Relaxed structures from a DFT study of interstitial Pd in AlSb (F-43m)

They can include metastable forms and reference structures, such as a clean host or a free molecule. Learned potentials proposed many of the starting structures, and made any amorphous part.

A periodic cell (Al27PdSb27, charge +2), relaxed in r2SCAN+rVV10:
55
Lattice="9.2372 0 -9.2372 0 9.2372 -9.2372 9.2372 9.2372 0" pbc="T T T"
Sb 13.823 13.9 -16.964
Sb 10.761 10.78 -16.928
Sb 16.954 16.957 -16.935
Al 6.173 9.251 -15.387
Al 9.251 12.332 -15.371
Al 15.358 12.364 -15.434
Al 12.339 15.406 -15.34
Sb 10.768 7.703 -13.879
Sb 13.804 10.822 -13.907
Sb 16.891 13.899 -13.903
Sb 7.711 10.772 -13.843
Sb 10.765 13.875 -13.834
Sb 13.866 16.962 -13.837
Al 15.397 9.374 -12.387
Al 18.398 12.349 -12.395
Al 6.145 6.178 -12.309
Al 9.253 9.234 -12.302
Al 6.182 12.334 -12.305
Al 12.307 12.351 -12.312
Sb 10.759 4.497 -10.784
Sb 7.681 7.704 -10.78
Sb 13.999 7.685 -10.827
Sb 4.626 10.784 -10.793
Sb 10.782 10.783 -10.785
Sb 16.936 10.803 -10.775
Sb 7.726 13.868 -10.789
Sb 13.852 13.864 -10.775
Sb 10.784 16.956 -10.774
Pd 11.556 6.892 -9.985
Al 9.241 0.022 -9.25
Al 6.138 9.243 -9.253
Al 12.299 9.246 -9.273
Al 9.253 12.342 -9.251
Al 3.077 6.173 -9.245
Al 9.189 6.223 -9.193
Al 3.099 12.295 -9.216
Al 15.369 12.324 -9.243
Al 6.212 15.395 -9.218
Sb 7.692 4.584 -7.688
Sb 4.614 7.7 -7.708
Sb 13.845 10.726 -7.713
Sb 7.652 10.825 -7.75
Sb 10.784 13.86 -7.709
Sb 10.733 7.7 -7.549
Al 0.009 6.173 -6.182
Al 6.151 6.19 -6.164
Al 3.065 9.237 -6.183
Al 9.168 9.378 -6.152
Al 12.316 12.319 -6.189
Sb 4.622 4.586 -4.624
Sb 7.686 7.719 -4.63
Sb 10.782 10.805 -4.614
Al 3.072 0.024 -3.077
Al 3.108 6.219 -3.128
Al 9.239 6.209 -3.077

A periodic cell (Al27PdSb27, charge +2, atomic moments summing to 1 μB), relaxed in r2SCAN+rVV10:
55
Lattice="9.2372 0 -9.2372 0 9.2372 -9.2372 9.2372 9.2372 0" pbc="T T T"
Sb 13.822 13.902 -16.973
Sb 10.768 10.772 -16.934
Sb 16.958 16.967 -16.924
Al 6.173 9.253 -15.381
Al 9.259 12.327 -15.382
Al 15.355 12.355 -15.442
Al 12.353 15.402 -15.337
Sb 10.762 7.702 -13.87
Sb 13.8 10.829 -13.909
Sb 16.883 13.899 -13.911
Sb 7.711 10.789 -13.848
Sb 10.768 13.878 -13.844
Sb 13.871 16.967 -13.833
Al 15.389 9.34 -12.417
Al 6.143 6.168 -12.308
Al 12.301 6.191 -12.329
Al 9.249 9.239 -12.304
Al 6.173 12.329 -12.301
Al 12.309 12.351 -12.309
Sb 10.75 4.478 -10.798
Sb 7.686 7.701 -10.794
Sb 13.995 7.73 -10.773
Sb 4.628 10.772 -10.793
Sb 10.77 10.802 -10.79
Sb 16.923 10.786 -10.779
Sb 7.714 13.875 -10.791
Sb 13.85 13.868 -10.773
Sb 10.779 16.95 -10.777
Pd 11.576 6.901 -9.968
Al 9.22 6.186 -9.253
Al 12.302 9.279 -9.259
Al 6.15 3.1 -9.247
Al 3.074 6.171 -9.245
Al 6.145 9.227 -9.249
Al 3.102 12.283 -9.221
Al 9.25 12.35 -9.249
Al 6.219 15.401 -9.205
Sb 7.651 10.827 -7.76
Sb 7.717 4.619 -7.686
Sb 4.611 7.7 -7.709
Sb 13.866 10.772 -7.684
Sb 10.783 13.869 -7.706
Sb 10.776 7.729 -7.552
Al 3.071 3.102 -6.167
Al 0.008 6.17 -6.176
Al 6.146 6.178 -6.168
Al 3.068 9.227 -6.173
Al 9.14 9.343 -6.163
Sb 4.625 4.621 -4.598
Sb 7.685 7.707 -4.632
Sb 10.777 10.787 -4.63
Al 9.138 12.319 -3.182
Al 3.064 0.016 -3.075
Al 9.24 6.197 -3.078
Al 0.004 0.016 -0.016

A periodic cell (Al27PdSb27, charge -1, atomic moments summing to 0.3 μB), relaxed in r2SCAN+rVV10:
55
Lattice="9.2372 0 -9.2372 0 9.2372 -9.2372 9.2372 9.2372 0" pbc="T T T"
Sb 13.83 13.895 -16.962
Sb 10.765 10.809 -16.944
Sb 16.926 16.96 -16.936
Al 15.373 12.352 -15.421
Al 6.226 9.284 -15.33
Al 9.216 12.253 -15.321
Sb 10.834 7.678 -13.929
Sb 13.831 10.815 -13.887
Sb 10.767 13.882 -13.876
Sb 16.914 13.895 -13.877
Sb 13.857 16.961 -13.866
Sb 7.866 10.627 -13.686
Al 15.387 9.281 -12.357
Al 18.439 12.326 -12.354
Al 6.137 6.18 -12.315
Al 6.233 12.255 -12.336
Al 12.32 12.379 -12.331
Al 9.489 9.01 -12.069
Sb 10.749 4.586 -10.806
Sb 13.895 7.736 -10.806
Sb 4.612 10.807 -10.789
Sb 16.921 10.796 -10.79
Sb 7.681 13.884 -10.787
Sb 13.873 13.864 -10.765
Sb 10.778 16.949 -10.779
Sb 7.631 7.679 -10.719
Sb 10.811 10.901 -10.746
Pd 11.062 7.377 -10.489
Al 12.3 3.097 -9.255
Al 15.389 6.191 -9.25
Al 12.292 9.26 -9.261
Al 9.232 0.018 -9.247
Al 6.161 3.077 -9.21
Al 3.082 6.165 -9.236
Al 9.218 6.152 -9.221
Al 6.112 9.252 -9.238
Al 9.226 12.377 -9.235
Sb 7.718 4.581 -7.65
Sb 4.63 7.693 -7.688
Sb 10.751 7.738 -7.656
Sb 13.876 10.744 -7.684
Sb 7.67 10.813 -7.725
Sb 10.792 13.861 -7.682
Al 3.113 3.075 -6.16
Al 6.167 6.132 -6.15
Al 12.305 6.191 -6.164
Al 3.079 9.253 -6.206
Al 9.201 9.285 -6.165
Al 9.24 15.414 -6.183
Sb 4.667 4.581 -4.598
Sb 7.687 7.722 -4.631
Sb 10.769 10.8 -4.634
Al 3.073 0.019 -3.086
Al 3.091 6.151 -3.102
Al 9.231 6.179 -3.087

A periodic cell (Al27PdSb27, charge +3, atomic moments summing to 0.5 μB), relaxed in r2SCAN+rVV10 with forces of up to 0.19 eV/Å left:
55
Lattice="9.2372 0 -9.2372 0 9.2372 -9.2372 9.2372 9.2372 0" pbc="T T T"
Sb 10.792 10.762 -16.929
Sb 13.848 13.86 -16.944
Sb 16.932 16.899 -16.95
Al 9.267 6.196 -15.362
Al 6.178 9.245 -15.379
Al 12.324 9.246 -15.394
Al 9.258 12.309 -15.396
Al 12.323 15.389 -15.38
Sb 7.717 10.767 -13.865
Sb 10.787 13.839 -13.86
Sb 16.813 13.841 -13.861
Sb 13.877 16.916 -13.86
Sb 10.797 7.703 -13.843
Sb 13.851 10.762 -13.847
Al 9.28 3.104 -12.277
Al 9.25 9.254 -12.325
Al 12.325 12.329 -12.326
Al 9.261 15.389 -12.33
Al 6.177 6.241 -12.221
Al 3.186 9.232 -12.222
Sb 10.822 4.609 -10.761
Sb 13.867 7.689 -10.789
Sb 16.955 10.735 -10.802
Sb 10.794 10.773 -10.797
Sb 13.879 13.827 -10.772
Sb 7.685 13.861 -10.815
Sb 10.786 16.916 -10.781
Sb 7.765 7.713 -10.733
Sb 4.681 10.796 -10.734
Al 12.306 9.231 -9.261
Al 9.193 12.292 -9.314
Al 6.195 3.083 -9.237
Al 9.264 6.129 -9.226
Al 3.184 6.242 -9.244
Al 0.037 9.234 -9.222
Al 6.2 9.245 -9.211
Al 3.091 12.308 -9.219
Sb 10.762 13.857 -7.856
Sb 7.724 4.59 -7.698
Sb 4.671 7.711 -7.652
Sb 10.81 7.659 -7.712
Sb 13.853 10.743 -7.722
Sb 7.729 10.783 -7.681
Al 3.126 3.125 -6.174
Al 6.199 6.138 -6.163
Al 9.222 9.175 -6.205
Al 6.11 12.289 -6.198
Pd 10.028 13.028 -5.393
Sb 4.649 4.616 -4.618
Sb 7.708 7.668 -4.614
Sb 10.815 10.598 -4.641
Al 6.176 3.074 -3.106
Al 3.092 6.154 -3.094
Al 6.165 9.231 -3.105
Al 6.154 6.15 -0.017

A periodic cell (Al27PdSb27, charge +2), relaxed in r2SCAN+rVV10 with forces of up to 0.18 eV/Å left:
55
Lattice="9.2372 0 -9.2372 0 9.2372 -9.2372 9.2372 9.2372 0" pbc="T T T"
Sb 13.825 13.91 -17.006
Sb 16.976 16.933 -16.95
Sb 10.793 10.753 -16.938
Al 15.363 12.371 -15.47
Al 6.189 9.231 -15.411
Al 9.276 12.316 -15.394
Al 12.353 15.393 -15.337
Sb 10.791 7.683 -13.877
Sb 7.724 10.762 -13.875
Sb 13.833 10.815 -13.927
Sb 16.91 13.877 -13.922
Sb 10.792 13.842 -13.839
Sb 13.898 16.94 -13.844
Al 6.178 6.159 -12.313
Al 3.093 9.235 -12.324
Al 9.257 9.23 -12.332
Al 6.196 12.311 -12.327
Al 12.334 12.322 -12.31
Sb 14.031 7.69 -10.866
Sb 10.781 4.473 -10.82
Sb 7.721 7.683 -10.789
Sb 10.803 10.744 -10.793
Sb 4.653 10.753 -10.806
Sb 16.965 10.786 -10.783
Sb 7.748 13.838 -10.81
Sb 13.879 13.843 -10.783
Sb 10.803 16.932 -10.784
Pd 11.711 6.775 -9.853
Al 0.029 9.239 -9.259
Al 6.167 9.215 -9.264
Al 12.31 9.203 -9.275
Al 9.276 12.32 -9.267
Al 6.239 15.393 -9.26
Al 12.335 15.389 -9.254
Al 9.258 6.202 -9.227
Al 3.116 12.266 -9.241
Al 15.402 12.313 -9.246
Sb 7.666 10.812 -7.762
Sb 7.731 4.585 -7.707
Sb 4.637 7.678 -7.718
Sb 13.863 10.71 -7.734
Sb 10.803 13.838 -7.721
Sb 10.742 7.696 -7.534
Al 0.033 6.158 -6.19
Al 6.174 6.168 -6.176
Al 3.095 9.213 -6.184
Al 9.171 9.374 -6.152
Al 12.343 12.306 -6.199
Sb 4.641 4.575 -4.631
Sb 7.71 7.695 -4.639
Sb 10.809 10.784 -4.627
Al 6.199 9.376 -3.179
Al 9.175 12.32 -3.184
Al 3.116 6.196 -3.113
Al 9.266 6.183 -3.088

A periodic cell (Al27PdSb27, charge +2), relaxed in r2SCAN+rVV10 with forces of up to 0.17 eV/Å left:
55
Lattice="9.2372 0 -9.2372 0 9.2372 -9.2372 9.2372 9.2372 0" pbc="T T T"
Al 9.278 9.263 -18.396
Sb 10.791 10.805 -16.886
Sb 13.834 13.858 -16.938
Sb 16.918 16.936 -16.927
Al 9.274 6.254 -15.38
Al 6.147 9.24 -15.375
Al 12.319 9.264 -15.356
Sb 16.95 13.828 -13.966
Sb 10.733 13.863 -13.857
Sb 13.845 16.888 -13.855
Sb 10.791 7.722 -13.804
Sb 7.673 10.773 -13.847
Sb 13.851 10.795 -13.824
Al 12.312 6.146 -12.301
Al 6.146 6.164 -12.293
Al 3.084 9.227 -12.299
Al 15.344 9.202 -12.33
Al 9.205 9.255 -12.304
Al 12.239 12.304 -12.335
Pd 16.26 13.148 -11.413
Sb 10.777 4.606 -10.763
Sb 7.673 7.697 -10.773
Sb 13.828 7.675 -10.756
Sb 16.912 10.643 -10.764
Sb 4.603 10.769 -10.772
Sb 10.729 10.778 -10.76
Sb 7.672 13.856 -10.772
Sb 13.696 13.855 -10.757
Sb 10.753 16.941 -10.765
Al 9.196 6.142 -9.252
Al 12.268 9.231 -9.252
Al 6.079 3.131 -9.19
Al 12.314 3.083 -9.232
Al 15.387 6.163 -9.228
Al 3.048 6.259 -9.159
Al 6.142 9.251 -9.236
Al 9.208 12.343 -9.229
Sb 7.667 4.618 -7.677
Sb 10.739 7.675 -7.706
Sb 13.82 10.725 -7.696
Sb 7.681 10.773 -7.708
Sb 10.761 13.851 -7.677
Sb 4.633 7.724 -7.649
Al 12.283 6.157 -6.164
Al 9.195 9.227 -6.171
Al 6.116 12.302 -6.189
Al 3.06 3.088 -6.143
Al 9.2 3.093 -6.143
Al 6.139 6.152 -6.129
Sb 4.6 4.601 -4.607
Sb 7.683 7.68 -4.611
Sb 10.762 10.712 -4.623
Al 0.029 3.1 -3.097
Al 6.141 3.081 -3.069
Al 9.214 6.166 -3.057

A periodic cell (Al27PdSb27, charge +1, atomic moments summing to 0.5 μB), relaxed in r2SCAN+rVV10 with forces of up to 0.12 eV/Å left:
55
Lattice="9.2372 0 -9.2372 0 9.2372 -9.2372 9.2372 9.2372 0" pbc="T T T"
Sb 10.787 10.777 -16.951
Sb 13.88 13.857 -16.973
Sb 16.936 16.935 -16.942
Al 9.246 12.31 -15.408
Al 18.462 15.399 -15.396
Sb 10.768 7.699 -13.875
Sb 7.711 10.792 -13.857
Sb 13.851 10.775 -13.883
Sb 16.926 13.842 -13.861
Sb 10.794 13.858 -13.887
Sb 13.973 16.909 -13.845
Al 12.292 6.162 -12.334
Al 9.231 9.231 -12.33
Al 12.305 12.316 -12.35
Al 18.397 12.313 -12.259
Al 15.392 15.329 -12.254
Sb 10.767 4.6 -10.792
Sb 7.689 7.687 -10.79
Sb 13.841 7.697 -10.808
Sb 16.899 10.724 -10.759
Sb 4.636 10.786 -10.804
Sb 10.757 10.792 -10.812
Sb 13.825 13.809 -10.754
Sb 7.711 13.894 -10.813
Sb 10.797 16.942 -10.786
Al 9.157 6.084 -9.265
Al 6.161 9.25 -9.253
Al 12.301 9.261 -9.292
Al 9.231 12.349 -9.271
Al 3.078 6.17 -9.239
Al 0.016 9.231 -9.236
Al 15.357 12.27 -9.219
Sb 10.748 7.662 -7.846
Sb 7.658 4.572 -7.689
Sb 4.625 7.704 -7.716
Sb 13.813 10.74 -7.683
Sb 7.714 10.787 -7.731
Sb 10.761 13.874 -7.718
Al 6.186 0.029 -6.161
Al 3.086 3.133 -6.184
Al 6.154 6.174 -6.171
Al 12.334 6.153 -6.194
Al 3.077 9.235 -6.177
Al 9.238 9.269 -6.174
Al 6.158 12.318 -6.175
Pd 11.485 8.385 -5.355
Sb 7.7 7.708 -4.653
Sb 4.621 4.641 -4.627
Sb 10.768 10.898 -4.614
Al 3.074 0.027 -3.09
Al 6.168 3.111 -3.094
Al 9.268 6.199 -3.118
Al 6.142 9.231 -3.115
Al 3.085 3.082 -0.018
Al 6.163 6.192 -0.031

A periodic cell (Al27PdSb27, charge +1, atomic moments summing to 0.5 μB), relaxed in r2SCAN+rVV10 with forces of up to 0.17 eV/Å left:
55
Lattice="9.2372 0 -9.2372 0 9.2372 -9.2372 9.2372 9.2372 0" pbc="T T T"
Al 12.303 12.305 -18.455
Al 18.461 18.448 -18.456
Sb 10.752 10.762 -16.93
Sb 13.82 13.846 -16.92
Sb 16.905 16.926 -16.916
Al 12.291 9.224 -15.398
Al 15.353 12.298 -15.408
Al 18.459 15.392 -15.406
Sb 10.748 7.687 -13.86
Sb 7.658 10.772 -13.851
Sb 13.824 10.758 -13.859
Sb 16.95 13.79 -13.891
Sb 10.746 13.852 -13.84
Sb 13.867 16.888 -13.698
Al 12.295 6.157 -12.332
Al 3.063 9.25 -12.271
Al 9.212 9.237 -12.328
Al 12.29 12.302 -12.318
Al 15.456 15.297 -12.307
Sb 10.784 4.555 -10.821
Sb 7.678 7.68 -10.792
Sb 13.821 7.684 -10.787
Sb 16.952 10.71 -10.817
Sb 4.611 10.781 -10.757
Sb 10.737 10.766 -10.769
Sb 13.842 13.818 -10.779
Sb 7.659 13.869 -10.769
Sb 10.757 16.915 -10.767
Al 9.2 6.069 -9.335
Al 12.305 9.245 -9.254
Al 15.46 12.301 -9.315
Al 15.351 6.173 -9.217
Al 6.14 9.218 -9.243
Al 9.201 12.328 -9.245
Al 12.314 15.385 -9.245
Sb 7.685 4.591 -7.706
Sb 10.625 7.641 -7.745
Sb 4.597 7.687 -7.702
Sb 7.66 10.777 -7.716
Sb 13.853 10.884 -7.727
Sb 10.749 13.86 -7.716
Pd 13.043 8.456 -6.876
Al 3.055 3.118 -6.166
Al 9.222 3.072 -6.154
Al 6.142 6.151 -6.179
Al 9.19 9.243 -6.183
Al 15.363 9.245 -6.161
Al 12.284 6.153 -6.145
Sb 10.798 10.724 -4.665
Sb 4.603 4.625 -4.624
Sb 7.671 7.683 -4.634
Al 6.132 3.093 -3.074
Al 9.205 6.17 -3.075
Al 6.124 9.216 -3.099
Al 9.255 12.254 -3.123

A periodic cell (Al27PdSb27), relaxed in r2SCAN+rVV10 with forces of up to 0.14 eV/Å left:
55
Lattice="9.2372 0 -9.2372 0 9.2372 -9.2372 9.2372 9.2372 0" pbc="T T T"
Sb 10.913 10.722 -16.904
Sb 13.88 13.83 -16.938
Sb 16.966 16.896 -16.947
Al 6.199 9.226 -15.424
Al 9.268 12.301 -15.41
Al 12.341 15.379 -15.407
Sb 13.852 10.732 -13.863
Sb 7.735 10.758 -13.87
Sb 10.799 13.841 -13.873
Sb 16.937 13.819 -13.872
Sb 13.888 16.922 -13.882
Sb 10.764 7.616 -13.824
Al 9.245 9.212 -12.32
Al 6.192 12.263 -12.319
Al 12.329 12.294 -12.329
Al 9.257 15.365 -12.323
Al 15.41 15.374 -12.335
Al 12.344 18.447 -12.334
Sb 16.887 10.706 -10.919
Sb 13.827 7.616 -10.756
Sb 7.705 7.678 -10.789
Sb 4.649 10.736 -10.785
Sb 10.792 10.752 -10.79
Sb 7.719 13.82 -10.789
Sb 13.867 13.842 -10.797
Sb 10.797 16.918 -10.797
Sb 10.739 4.534 -10.743
Al 15.397 12.296 -9.265
Al 12.316 15.362 -9.251
Al 9.251 18.443 -9.257
Al 9.246 6.157 -9.24
Al 6.165 9.192 -9.228
Al 12.323 9.216 -9.239
Al 3.128 12.28 -9.243
Al 9.249 12.278 -9.245
Al 6.189 15.353 -9.237
Pd 8.418 2.232 -8.437
Sb 7.675 4.71 -7.674
Sb 4.615 7.65 -7.694
Sb 10.791 7.682 -7.702
Sb 7.705 10.742 -7.704
Sb 13.872 10.752 -7.718
Sb 10.793 13.812 -7.705
Al 9.228 9.192 -6.161
Al 6.162 12.27 -6.164
Al 12.321 12.256 -6.175
Al 9.244 15.34 -6.171
Al 6.088 6.117 -6.096
Al 3.089 9.127 -6.098
Sb 4.592 4.54 -4.586
Sb 7.689 7.645 -4.622
Sb 10.785 10.727 -4.636
Al 6.084 9.12 -3.104
Al 9.236 12.265 -3.118
Al 3.046 6.063 -3.039

A periodic cell (Al27PdSb27), relaxed in r2SCAN+rVV10 with forces of up to 0.31 eV/Å left:
55
Lattice="9.2372 0 -9.2372 0 9.2372 -9.2372 9.2372 9.2372 0" pbc="T T T"
Al 9.239 9.234 -18.451
Al 12.335 12.329 -18.462
Al 15.409 15.4 -18.457
Sb 10.83 10.743 -16.932
Sb 13.869 13.866 -16.916
Sb 16.942 16.935 -16.909
Al 9.237 6.151 -15.373
Al 6.17 9.25 -15.382
Al 9.332 12.244 -15.35
Al 15.417 12.334 -15.377
Al 12.336 15.41 -15.373
Sb 10.836 7.672 -13.872
Sb 13.899 10.747 -13.865
Sb 7.731 10.761 -13.835
Sb 10.804 13.856 -13.837
Sb 16.938 13.868 -13.828
Sb 13.862 16.965 -13.837
Al 9.33 9.236 -12.357
Al 12.319 12.247 -12.363
Al 9.241 3.111 -12.263
Al 6.167 6.19 -12.313
Al 12.333 6.16 -12.264
Al 15.43 9.248 -12.275
Al 3.082 9.255 -12.294
Al 6.189 12.313 -12.299
Al 9.262 15.394 -12.291
Sb 7.762 7.826 -10.775
Sb 4.63 10.795 -10.766
Sb 10.792 10.775 -10.763
Sb 13.734 13.85 -10.828
Sb 7.714 13.861 -10.76
Sb 10.782 16.952 -10.752
Sb 10.784 4.646 -10.722
Sb 13.875 7.716 -10.748
Sb 16.95 10.787 -10.732
Pd 6.967 5.343 -10.018
Al 6.17 3.097 -9.22
Al 3.06 6.159 -9.219
Al 9.251 6.167 -9.155
Al 6.178 9.278 -9.221
Al 12.335 9.251 -9.207
Al 9.251 12.322 -9.222
Sb 4.682 7.657 -7.712
Sb 10.793 7.725 -7.654
Sb 7.718 10.796 -7.67
Sb 13.87 10.806 -7.674
Sb 10.779 13.858 -7.67
Sb 7.744 4.583 -7.501
Al 3.148 9.194 -6.179
Al 3.092 3.1 -6.125
Al 6.177 6.17 -6.071
Al 9.258 9.267 -6.12
Sb 4.624 4.625 -4.564
Sb 7.733 7.721 -4.573
Sb 10.783 10.817 -4.576

A periodic cell (Al27PdSb27, charge -1, atomic moments summing to 0.3 μB), relaxed in r2SCAN+rVV10:
55
Lattice="9.2372 0 -9.2372 0 9.2372 -9.2372 9.2372 9.2372 0" pbc="T T T"
Sb 13.828 13.913 -17.03
Sb 16.964 16.909 -16.958
Sb 10.799 10.757 -16.949
Al 9.238 12.28 -15.424
Al 15.428 18.458 -15.425
Al 15.133 12.591 -15.133
Sb 7.701 10.766 -13.864
Sb 10.721 13.839 -13.872
Sb 13.872 16.979 -13.873
Sb 10.772 7.717 -13.838
Sb 13.808 10.725 -13.801
Sb 17.041 13.901 -13.831
Pd 13.463 14.193 -13.474
Al 12.315 6.161 -12.312
Al 3.099 9.238 -12.328
Al 9.219 9.235 -12.287
Al 6.161 12.309 -12.318
Al 12.288 12.279 -12.285
Al 15.414 15.369 -12.335
Sb 10.766 4.636 -10.763
Sb 7.653 7.718 -10.756
Sb 13.839 7.717 -10.769
Sb 4.628 10.766 -10.774
Sb 16.953 10.756 -10.797
Sb 7.72 13.846 -10.788
Sb 10.804 16.914 -10.8
Sb 10.718 10.786 -10.718
Sb 13.872 13.841 -10.721
Al 9.263 18.449 -9.259
Al 3.098 6.153 -9.231
Al 9.227 6.189 -9.23
Al 12.288 9.24 -9.219
Al 6.202 9.308 -9.169
Al 9.164 12.283 -9.159
Al 15.426 12.282 -9.239
Sb 7.705 4.614 -7.704
Sb 4.634 7.708 -7.708
Sb 10.745 7.728 -7.66
Sb 13.869 10.765 -7.702
Sb 10.795 13.843 -7.716
Sb 7.54 10.948 -7.535
Al 3.09 3.07 -6.159
Al 12.322 6.145 -6.18
Al 0.062 6.158 -6.175
Al 6.162 6.159 -6.16
Al 3.091 9.211 -6.155
Al 9.17 9.312 -6.194
Sb 4.62 4.622 -4.617
Sb 7.712 7.705 -4.631
Sb 10.785 10.763 -4.625
Al 0.037 3.065 -3.079
Al 9.235 6.153 -3.093
Al 6.159 9.207 -3.086
Al 6.176 6.162 -0.056
Al 3.083 3.071 -0.027

A periodic cell (Al27PdSb27, charge -1, atomic moments summing to 0.3 μB), relaxed in r2SCAN+rVV10 with forces of up to 0.16 eV/Å left:
55
Lattice="9.2372 0 -9.2372 0 9.2372 -9.2372 9.2372 9.2372 0" pbc="T T T"
Al 12.296 12.295 -18.467
Al 15.383 15.404 -18.439
Sb 10.87 10.677 -16.888
Sb 13.844 13.846 -16.933
Sb 16.946 16.946 -16.929
Al 9.225 6.171 -15.364
Al 6.162 9.237 -15.383
Al 9.303 12.243 -15.409
Al 15.384 12.347 -15.366
Al 12.312 15.383 -15.383
Sb 10.702 7.726 -13.804
Sb 7.698 10.793 -13.849
Sb 13.83 10.861 -13.823
Sb 10.758 13.849 -13.849
Sb 16.95 13.851 -13.829
Sb 13.859 16.928 -13.846
Al 9.244 3.057 -12.282
Al 6.162 6.15 -12.298
Al 3.084 9.235 -12.309
Al 9.183 9.25 -12.269
Al 6.162 12.316 -12.302
Al 12.287 12.347 -12.277
Al 9.235 15.391 -12.305
Sb 10.863 4.63 -10.851
Sb 16.897 10.673 -10.867
Sb 4.626 10.775 -10.763
Sb 13.862 13.85 -10.75
Sb 7.685 13.872 -10.756
Sb 10.781 16.927 -10.77
Sb 7.694 7.682 -10.735
Sb 13.817 7.72 -10.672
Sb 10.758 10.783 -10.741
Al 9.307 6.11 -9.291
Al 15.417 12.241 -9.296
Al 9.247 0.017 -9.238
Al 3.08 6.151 -9.223
Al 6.169 9.242 -9.218
Al 12.281 9.25 -9.163
Al 9.224 12.33 -9.208
Sb 7.806 4.5 -7.8
Sb 4.665 7.659 -7.72
Sb 10.748 7.68 -7.673
Sb 7.685 10.796 -7.667
Sb 13.864 10.795 -7.683
Sb 10.771 13.872 -7.67
Al 6.282 6.033 -6.273
Al 3.08 3.081 -6.146
Al 9.229 9.237 -6.147
Al 3.179 9.125 -6.031
Pd 4.842 7.487 -4.837
Sb 4.676 4.598 -4.658
Sb 7.725 7.653 -4.651
Sb 10.778 10.776 -4.614
Al 3.189 6.25 -3.167
Al 6.028 9.123 -3.164

A periodic cell (Al27PdSb27, charge +2), relaxed in r2SCAN+rVV10 with forces of up to 0.11 eV/Å left:
55
Lattice="9.2372 0 -9.2372 0 9.2372 -9.2372 9.2372 9.2372 0" pbc="T T T"
Sb 13.845 13.829 -16.98
Sb 10.812 10.803 -16.89
Sb 16.931 16.909 -16.937
Al 9.276 12.358 -15.355
Sb 13.896 16.913 -14.036
Sb 10.773 7.665 -13.862
Sb 13.855 10.748 -13.882
Sb 16.914 13.802 -13.864
Sb 7.744 10.803 -13.817
Sb 10.816 13.899 -13.817
Al 15.387 15.429 -12.351
Al 9.245 9.204 -12.318
Al 12.285 12.256 -12.346
Al 12.326 18.425 -12.306
Pd 12.936 15.991 -11.698
Sb 10.766 4.595 -10.796
Sb 7.686 7.678 -10.79
Sb 13.836 7.681 -10.799
Sb 4.599 10.739 -10.797
Sb 10.751 10.747 -10.774
Sb 16.916 10.766 -10.798
Sb 13.862 13.691 -10.77
Sb 7.652 13.832 -10.784
Sb 10.598 16.919 -10.745
Al 9.23 6.151 -9.271
Al 15.373 6.168 -9.256
Al 6.144 9.227 -9.258
Al 12.309 9.223 -9.26
Al 9.207 12.312 -9.264
Al 9.207 0.117 -9.157
Al 6.235 3.072 -9.157
Al 12.277 15.437 -9.248
Sb 7.736 4.637 -7.66
Sb 4.607 7.681 -7.714
Sb 10.744 7.695 -7.737
Sb 7.678 10.761 -7.719
Sb 13.835 10.764 -7.718
Sb 10.77 13.807 -7.722
Al 6.237 0.118 -6.185
Al 12.286 6.143 -6.244
Al 6.125 6.153 -6.169
Al 3.079 9.206 -6.155
Al 9.211 9.231 -6.184
Al 6.131 12.311 -6.189
Al 12.303 12.296 -6.152
Al 9.235 15.386 -6.16
Sb 7.659 7.693 -4.652
Sb 4.601 4.596 -4.633
Sb 10.781 10.694 -4.617
Al 6.124 3.073 -3.088
Al 3.07 6.138 -3.09
Al 9.151 6.142 -3.11
Al 6.136 9.226 -3.088
Al 9.247 12.294 -3.091
Al 3.07 3.07 -0.035

A periodic cell (Al27PdSb27), relaxed in r2SCAN+rVV10:
55
Lattice="9.2372 0 -9.2372 0 9.2372 -9.2372 9.2372 9.2372 0" pbc="T T T"
Sb 13.825 13.887 -16.965
Sb 10.768 10.781 -16.943
Sb 16.943 16.951 -16.935
Al 6.189 9.247 -15.366
Al 9.248 12.303 -15.371
Al 15.364 12.349 -15.429
Al 12.322 15.402 -15.379
Sb 10.798 7.689 -13.865
Sb 13.82 10.817 -13.892
Sb 16.902 13.889 -13.891
Sb 13.854 16.953 -13.852
Sb 7.75 10.748 -13.808
Sb 10.773 13.874 -13.85
Al 15.376 9.295 -12.368
Al 18.421 12.329 -12.37
Al 6.146 6.173 -12.317
Al 9.304 9.193 -12.254
Al 6.187 12.303 -12.309
Al 12.313 12.344 -12.311
Sb 10.756 4.551 -10.801
Sb 7.687 7.69 -10.765
Sb 13.938 7.736 -10.77
Sb 4.611 10.784 -10.79
Sb 10.803 10.807 -10.752
Sb 16.924 10.789 -10.796
Sb 7.706 13.874 -10.78
Sb 13.864 13.866 -10.769
Sb 10.776 16.944 -10.78
Pd 11.273 7.216 -10.283
Al 6.142 9.239 -9.257
Al 6.173 3.089 -9.231
Al 3.08 6.165 -9.238
Al 9.23 6.156 -9.218
Al 12.345 9.272 -9.207
Al 9.245 12.343 -9.241
Al 6.178 15.399 -9.228
Sb 7.714 4.614 -7.675
Sb 4.622 7.704 -7.701
Sb 7.662 10.816 -7.736
Sb 13.891 10.792 -7.667
Sb 10.789 13.864 -7.689
Sb 10.78 7.74 -7.616
Al 0.007 6.172 -6.168
Al 6.162 6.164 -6.158
Al 3.067 9.237 -6.178
Al 9.181 9.296 -6.175
Al 3.088 3.085 -6.145
Sb 4.645 4.611 -4.608
Sb 7.686 7.727 -4.628
Sb 10.757 10.79 -4.631
Al 3.105 6.15 -3.086
Al 9.229 6.184 -3.088
Al 12.299 9.249 -3.089
Al 3.075 3.07 -0.006
Al 9.23 9.248 -0.017
